First-principles data

DFT (PBE) run on ScHfCu₂ (P4/mmm), (110) surface, d_slab = 4.5 Å finished: N(E) within ~0.2 eV of EF = 1.289 states/eV per atom
DFT-LDA run on ZrSnS₄ (C2/m), freestanding sheet, 3 layers thick finished: work function Φ = 6.5 eV
MACE-MPA-0 (machine-learned potential) run on CdAl2S4 (I41/amd), P substituting for S, 1 in 16 finished: substitution energy = 1.8 eV
r2SCAN meta-GGA run on ordered TiSi₀.₅Ge₀.₅ (P2₁/m), neutral Ti vacancy (site 2 of 4), 32 atoms/cell finished: N(E) within ~0.4 eV of EF = 0.473 states/eV per atom
r2SCAN meta-GGA run on Ge₇SeTe₆ (R3) finished: cell parameter a = 10.97 Å, c lattice constant = 11.05 Å
r2SCAN meta-GGA run on Pb₂HfTiO₆ (Pmm2), neutral Pb self-interstitial, 30-atom cell, μi = μi(pure element) (remark: doubtful: it includes the strain energy of another functional's geometry) finished: ΔEf = 7.4 eV
DFT-LDA run on ordered NaCl₀.₅Br₀.₅ (R-3m), (11-20) surface, d_slab = 4.0 Å finished: ionisation energy = 6.4 eV
r2SCAN+rVV10 run on BN, Si on the B site in a sheet, 1-in-16 replacement finished: electron affinity χ = 2.5 eV
DFT (PBE) run on M-YNbO₄, (110) surface, d_slab = 9.6 Å finished: average nearest-neighbour interatomic distance = 1.942 Å, slab thickness between the outermost nuclei = 8.718 Å, smallest interatomic separation = 1.841 Å
HSE06@PBE run on InAl₃AsPSb₂ (Pmm2) finished: calculated largest eigenvalue gap in the neighborhood of the Fermi level = 1.099 eV, calculated E_LUMO − E_HOMO = 1.099 eV
r2SCAN meta-GGA run on Ba₂N (R-3m), (11-20) surface, d_slab = 9.8 Å finished: N(E) within ~0.2 eV of EF = 0.420 states/eV per atom
PET-OMat-S (machine-learned potential) run on HgSnN₂ (P3m1) finished: bulk modulus B = 98 GPa
MACE-MPA-0 (machine-learned potential) run on ordered Hf₀.₆Zr₀.₄N (R-3m) finished: C44 = 151.5 GPa
DFT (PBEsol) run on AgAl (Pm), +1.5% biaxial strain in the (001) plane finished: cell parameter a = 5.660 Å, lattice parameter b = 2.981 Å, c lattice constant = 7.792 Å
DFT (PBEsol) run on TaNbO₅ (Cm), (010) surface, d_slab = 7.7 Å finished: electron affinity χ = 4.1 eV
DFT-LDA run on TaMoSSe3 (P3m1), neutral Se vacancy (site 2 of 3), 24-atom cell, from the pure elements (remark: doubtful: it includes the strain energy of another functional's geometry) finished: ΔEf = 3.4 eV
r2SCAN meta-GGA run on ordered Zr₀.₅Ti₀.₅Si₂ (F222), (110) surface, d_slab = 8.5 Å finished: work function Φ = 4.0 eV
PBE+D3(BJ) run on cubic CdSe (F-43m) finished: cell volume per atom = 29 Å^3/atom [measured: CdSe (P63mc): volume 28.05 Å³/atom (diffraction)]
DFT (PBE) run on GeSiC (C2/m), (010) surface, d_slab = 5.1 Å finished: average nearest-neighbour interatomic distance = 1.772 Å, slab thickness between the outermost nuclei = 3.691 Å, smallest interatomic separation = 1.342 Å
PBE0 run on HfZrSi₂O₈ (I-4), F on the O site (site 1 of 2), 1-in-16 replacement finished: calculated largest eigenvalue gap in the neighborhood of the Fermi level = 4.933 eV, calculated E_LUMO − E_HOMO = 1.318 eV, total spin moment per cell = 1 μB, maximum site-projected spin moment = 0.445 μB
revPBE run on TaTiC₂ (P4/mmm), (110) surface, d_slab = 8.8 Å finished: work function Φ = 3.5 eV
HSE03 run on ordered Hf₀.₅Zr₀.₅S₂ (P-3m1), neutral interstitial O atom, biaxial ε∥ = +1.5% on (0001), 24 atoms/cell finished: calculated largest eigenvalue gap in the neighborhood of the Fermi level = 1.378 eV, calculated E_LUMO − E_HOMO = 1.378 eV
DFT (PBE) run on ordered InAs₀.₆Sb₀.₄ (Cm), neutral As vacancy (site 3 of 3), 30 atoms/cell finished: calculated E_LUMO − E_HOMO = 0.000 eV
DFT (PBE) run on TaNb₂ (Fmmm), (001) surface, d_slab = 21.1 Å finished: average nearest-neighbour interatomic distance = 2.825 Å, slab thickness between the outermost nuclei = 18.51 Å, smallest interatomic separation = 2.780 Å